Relaxed structures from a DFT study of Sr on Sb's site in Sb2S3 (Pnma)

They can include metastable forms and reference structures, such as a clean host or a free molecule. Learned potentials proposed many of the starting structures, and made any amorphous part.

A periodic cell (S36Sb23Sr, charge -1), relaxed in DD-RSH-CAM:
60
Lattice="0 0 -11.2231 0 -11.4668 0 -11.522 0 0" pbc="T T T"
Sb -5.745 -6.948 -10.489
Sb -9.664 -6.872 -10.392
Sb -1.841 -6.876 -10.409
S -9.608 -1.423 -10.164
S -1.949 -1.426 -10.166
S -5.776 -1.455 -10.126
S -5.773 -9.206 -9.576
S -9.595 -9.161 -9.516
S -1.935 -9.162 -9.516
Sb -0.013 -2.498 -8.961
Sb -7.696 -2.536 -8.884
Sb -3.853 -2.54 -8.891
S -0.003 -6.238 -8.786
S -7.669 -6.257 -8.729
S -3.862 -6.262 -8.744
S -7.705 -0.554 -7.355
S -3.826 -0.559 -7.356
S -0.004 -0.539 -7.347
Sr -11.52 -8.763 -7.233
Sb -7.641 -8.176 -7.079
Sb -3.882 -8.181 -7.08
S -9.609 -3.442 -6.594
S -5.761 -3.421 -6.64
S -1.898 -3.446 -6.591
S -9.433 -7.194 -5.808
S -2.085 -7.191 -5.82
S -5.755 -7.085 -5.849
Sb -9.582 -1.204 -5.586
Sb -5.768 -1.193 -5.638
Sb -1.953 -1.204 -5.593
Sb -11.491 -4.571 -4.888
Sb -7.675 -4.575 -4.86
Sb -3.791 -4.576 -4.861
S -0.014 -10.062 -4.552
S -7.686 -10.061 -4.533
S -3.871 -10.062 -4.54
S -11.515 -2.329 -3.884
S -7.669 -2.293 -3.898
S -3.845 -2.296 -3.899
Sb -1.974 -8.921 -3.363
Sb -9.586 -8.912 -3.348
Sb -5.789 -8.977 -3.205
S -9.577 -5.162 -3.12
S -5.746 -5.176 -3.106
S -1.911 -5.164 -3.123
S -5.769 -11.001 -1.757
S -9.63 -10.927 -1.8
S -1.922 -10.923 -1.79
Sb -9.562 -3.158 -1.613
Sb -5.738 -3.204 -1.581
Sb -1.912 -3.158 -1.617
S -7.677 -8.082 -1.083
S -3.864 -8.069 -1.063
S -0.006 -7.994 -1.015
S -11.499 -4.203 -0.362
S -7.662 -4.259 -0.332
S -3.808 -4.257 -0.332
Sb -7.693 -10.287 -0.051
Sb -0.015 -10.264 -0.113
Sb -3.854 -10.281 -0.035
